First-principles data

Compound; Space group; System; observed; Theory; Result
Ni2In-type Rb2S; P63/mmc; -; Rb2S (Fm-3m): volume = 37.31 Å³/atom (diffraction); DFT (PBEsol); atomic volume 31.7 Å³/atom
ordered W0.75Mo0.25Fe2; No. 156; biaxial ε_∥ = +1%, (10-10) plane; -; SevenNet-0 (machine-learned potential); "strain energy E_s 2.843 meV atom⁻¹; mean in-plane normal stress in the tension-positive convention 3.678 GPa"